Computed values

MnFeCo6 (P4/mmm), (110) plane strained biaxially by -1.6% by SevenNet-0 (machine-learned potential) -> volume 11 Å³ per atom
Sr2ZrSnO6 (C2/m) by SevenNet-0+D3(BJ) (machine-learned potential) -> energy of formation -2.9 eV per atom
Cr2PbGeI2, sheet, under an in-plane biaxial strain of +1.5% by DFT (PBE) -> net moment 1.4 μB per atom
hexagonal zinc telluride (P63mc) by PBE+D3(BJ) -> theoretical band gap 1.3 eV [lab value: ZnTe (P63mc): band gap = 2.3 eV (nanostructure, micro-photoluminescence of single nanowires at room temperature)]
GeSb2S4 (R-3m), +0.5% biaxial strain in the (0001) plane by rVV10 -> volume 23 Å³ per atom
orthorhombic barium orthosilicate (Pnma) by SevenNet-0 (machine-learned potential) -> volume 17 Å³ per atom [lab value: volume = 15.84 Å³/atom (diffraction)]
CdMnCl4, sheet, under an in-plane biaxial strain of +3.6% by r2SCAN meta-GGA -> electron affinity 3.9 eV
ordered AlAs0.8Sb0.2 (R3m) by DFT (PBE) -> density 3.722 g/cm³, mean distance to the nearest neighbour 2.499 Å, lattice constant a 4.124 Å, lattice constant c 50.57 Å, mean distance from the Al site to its 4 nearest neighbours 2.528 Å
zirconium silicate (ZrSiO4) (Cmmm) by DFT (PBE) -> energy of formation -2.8 eV per atom [lab value: ZrSiO4 (phase not stated): formation enthalpy = -2022.1 kJ/mol (298 K)]
ordered Mg0.625Zn0.375Se (R3m) by PBE+D3(BJ) -> theoretical smallest direct gap 0.447 eV
Zn2Cd2SeTe3 (C2) by DFT (PBEsol) -> transverse speed of sound in a polycrystal 1.812 km/s, elastic Debye temperature 196.1 K
MnPtPdNi5 (Pmmm) by SevenNet-0 (machine-learned potential) -> lowest optical phonon at the zone centre (negative if imaginary) 70.83 cm⁻¹
Ti2CoCu (P4/mmm) by PET-OMat-S (machine-learned potential) -> lowest optical phonon at the zone centre (negative if imaginary) -49.36 cm⁻¹
BAlN2 (P3m1) by optB86b-vdW -> theoretical smallest direct gap 5.038 eV
Hf2Ti2Si3Ge (Pm) by PET-MAD-S 1.6 (machine-learned potential) (remark: without LO-TO splitting) -> top optical phonon 428 cm⁻¹
cubic perovskite calcium stannate by r2SCAN meta-GGA -> mean electron mass 0.23 electron masses
zinc-blende niobium nitride by PET-MAD-S 1.6 (machine-learned potential) -> energy relative to the WC type structure 479.8 meV/atom
cadmium tin arsenide (CdSnAs2) (R-3m) by r²SCAN+D3(BJ) -> density of states within about 0.2 eV of the Fermi level 0.520 states/eV per atom, mean Fermi velocity 7.433 10⁵ m/s, shear modulus (Hill average) 31.96 GPa, Young's modulus (Hill average) 84.11 GPa, energy relative to the I-42d structure 134.1 meV/atom, Poisson's ratio (Hill average) 0.316 [lab value: CdSnAs2 (I-42d): Young's modulus = 75 GPa]
Mg2ZnO3 (P-3m1) by r2SCAN meta-GGA -> theoretical band gap 3.9 eV
CaRh2 (Fd-3m) by DFT (PBEsol) -> volume 17 Å³ per atom
Mg3GeO4 (Cm) by DFT-LDA (remark: doubtful: it includes the strain energy of another functional's geometry) -> energy of formation -2.3 eV per atom
BaGa2As2 (P21/c), (001) plane strained biaxially by +1.2% by PET-OMat-S (machine-learned potential) -> energy relative to the unstrained cell 1.295 meV/atom, mean in-plane stress, positive in tension 0.654 GPa
CoAgCu (P3m1) by RPBE (remark: not the ground state) -> net moment 0.5 μB per atom
Zn2SnGeO6 (R3) by DFT (PBE) (remark: doubtful: it includes the strain energy of another functional's geometry) -> energy of formation -1.4 eV per atom
BaPbSn2O6 (P4/mmm), under uniaxial strain of +1% in the [100] direction by DFT (PBEsol) -> lattice constant c 8.185 Å, density 8.095 g/cm³, mean distance to the nearest neighbour 2.218 Å, shortest distance from Sn to its first shell of neighbours 2.025 Å, longest distance from Sn to its first shell of neighbours 2.074 Å, mean transverse strain -0.242 %
Cs2Tl2I3Cl3 (R3m), (0001) biaxial strain, ε∥ = +1%, ε⊥ = 0 by HSE06@PBE -> theoretical band gap 1.2 eV
PbGe (F-43m), under 4.5 GPa by DFT (PBE) -> density 7.715 g/cm³, mean distance to the nearest neighbour 2.694 Å, shortest distance from Pb to another atom 2.694 Å
ordered AlAs0.5P0.5 (P-4m2), +3% strain along the [001] axis, no transverse cell relaxation by DFT (PBE) -> energy relative to the unstrained cell 6.825 meV/atom, uniaxial stress, positive in tension 3.293 GPa
hcp Al (P63/mmc), -0.5% biaxial strain in the (0001) plane by r2SCAN meta-GGA (remark: without LO-TO splitting) -> top optical phonon 336 cm⁻¹
magnesium germanium nitride (MgGeN2) (P3m1), (0001) plane strained biaxially by +2% by PET-OMAD-S (machine-learned potential) -> volume 12 Å³ per atom
fcc copper by AM05 -> volume 11 Å³ per atom [lab value: volume = 11.58 Å³/atom (diffraction)]
ordered CdSe0.5Te0.5 (P3m1) by DFT (PBE) -> bulk modulus 39 GPa